DFT results

1. NbCo3Ti2 (P4/mmm, tetragonal): MACE-MPA-0 (machine-learned potential) VRH shear modulus G 46.14 GPa, E_Hill 127.3 GPa, C11 209.8 GPa, C12 145.0 GPa, C13 158.3 GPa, C33 260.8 GPa
2. MgCd3Se4 (C2/m, monoclinic), +2% uniaxial strain along [100]: HSE06 calculated Eg^dir 0.864 eV, energy relative to the unstrained structure 2.245 meV per atom, uniaxial tensile stress (negative in compression) 1.734 GPa
3. In2YAl2N5 (I-4m2, tetragonal): PET-OMAD-S (machine-learned potential) volume 13.7 A^3/atom
4. L12 Fe3Ga (Pm-3m, cubic), +2% uniaxial strain along [110]: optB88-vdW+SOC net spin moment 1.72 μB per atom
5. γ-TeO2, -2% uniaxial strain along [001]: r2SCAN hole effective mass (harmonic mean over directions) 3.052 m₀, median photon energy hν for optical transitions 6.851 eV, energy relative to the unstrained structure 1.047 meV per atom, uniaxial tensile stress (negative in compression) -0.923 GPa
6. NaReO4 (I41/amd, tetragonal): PBEsol static dielectric constant ε0 4.8
7. C5H10F6N2O4Se2 (P21/c): HSE06+D3(BJ) calculated VBM–CBM gap 5.49 eV
8. Nb2MoNi (P4/mmm, tetragonal): r2SCAN C13 136.0 GPa, C33 323.1 GPa, C44 45.08 GPa, VRH Poisson's ratio 0.369, vL (polycrystal) 5.639 km s⁻¹, S-wave velocity of the polycrystalline material 2.571 km s⁻¹
9. K2MnS2 (Ibam, orthorhombic), -1.5% uniaxial strain along [100]: MACE-MPA-0+D3(BJ) (machine-learned potential) volume 26.7 A^3/atom [expt.: unstrained K2MnS2 (Ibam): volume 27.06 Å³/atom (diffraction)]
10. TaAlCo3Ni (R3m, rhombohedral): EAM (force field) volume 13.1 A^3/atom
11. CuBeSe2 (I-42d), -1% uniaxial strain along [110]: PBEsol volume 18.3 A^3/atom
12. InAlO3 (R3c, rhombohedral): MACE-MPA-0 (machine-learned potential) volume 10.6 A^3/atom